Calculated properties

[HSE] spinel nickel germanate: calculated minimum direct band gap = 3.94 eV, D_calc = 6.06 g/cm^3, energy relative to competing phases = -50 meV atom⁻¹
[HSE] Ba4BiSbO (space group I4mm): calculated minimum direct band gap = 1.12 eV
[HSE] Hg3Te2Br2 (space group I213): calculated minimum direct band gap = 2.66 eV, calculated band-gap energy (incl. SOC) = 2.47 eV [experiment: band gap 2.7 eV (cubic)]
[HSE] colquiriite-type LiCaVF6: calculated minimum direct band gap = 3.76 eV, D_calc = 3.11 g/cm^3, energy relative to competing phases = -6 meV atom⁻¹
[HSE] Ruddlesden-Popper Sr2TiO4 (space group I4/mmm): calculated minimum direct band gap = 3.71 eV
[HSE] AgBi5S8 (space group C2/m): calculated minimum direct band gap = 0.88 eV, D_calc = 6.51 g/cm^3, energy relative to competing phases = 4 meV atom⁻¹
[HSE] CaGe4O9 (space group C2): calculated minimum direct band gap = 4.32 eV
[HSE] Mg5Te4Se (space group I4/mmm): calculated minimum direct band gap = 1.47 eV
[HSE] Ba3Y2O5F2 (space group I4/mmm): calculated minimum direct band gap = 5.22 eV
[HSE] TiO(SO4)·H2O (space group P212121): calculated minimum direct band gap = 4.26 eV
[HSE] Ruddlesden–Popper Na2La2Ti3O10: calculated minimum direct band gap = 3.82 eV, calculated band-gap energy (incl. SOC) = 3.65 eV [experiment: band gap 3.5 eV (powder)]
[HSE] MgBe2H6 (space group C2/c): calculated minimum direct band gap = 6.09 eV
[r2SCAN+rVV10] stannite Ag2CdGeSe4 (space group I-42m): calculated minimum direct band gap = 0.28 eV
[HSE] WSeS (tungsten sulfoselenide) (space group P-6m2): calculated minimum direct band gap = 1.31 eV [experiment: WSeS (alloy, P63/mmc): optical gap 1.77 eV (1 layer, micro-photoluminescence peak)]
[HSE] CaSc2Te4 (space group P2/m): calculated minimum direct band gap = 0.85 eV
[HSE] Li2(NH3)8Te2 (space group P-1): calculated minimum direct band gap = 2.48 eV, calculated band-gap energy (incl. SOC) = 2.20 eV